Crystal & Symmetry & System & Method & Cell volume per atom [Å³ per atom] & measured \\
\hline
B2 MgPd & - & - & AM05 & 15.7 & volume 15.78 Å³/atom (diffraction) \\
SnZn3Hf4O12 & Im-3 & +0.8% uniaxial strain along [110] & PET-OMat-S (machine-learned potential) & 12.2 & - \\
NiAl & R-3m & started as C2/m & DFT-r2SCAN & 12.2 & NiAl (Pm-3m): volume 11.96 Å³/atom (diffraction) \\
tetragonal ReMoO$_{6}$ & #99 & under uniaxial strain of +3% in the [100] direction & PET-OMat-S (machine-learned potential) & 13.9 & - \\
O1-nickel dioxide & #164 & - & DFT (LDA) & 8.9 & - \\
Sc2Se3 & Pnma & -2% biaxial strain in the (100) plane & DFT-PBE & 20.9 & - \\
tetragonal Ba$_{2}$TiHfO$_{6}$ & #123 & P = 4 GPa & MACE-MPA-0 (machine-learned potential) & 13.7 & - \\
tetragonal Ni$_{6}$GeSi & #123 & under uniaxial strain of -1% in the [001] direction & DFT-PBE & 11.1 & - \\
orthorhombic Ge$_{7}$S$_{2}$Se$_{5}$ & #71 & - & DFT-PBE & 22.0 & - \\
hexagonal RuPt & #187 & -3% biaxial strain parallel to (11-20) & DFT-r2SCAN & 14.2 & - \\
CrWN2 & P-6m2 & -0.5% biaxial strain in the (0001) plane & DFT-PBEsol & 9.0 & - \\
tetragonal PtCo$_{2}$Al$_{6}$ & #123 & P = 6 GPa & DFT-PBE & 15.2 & - \\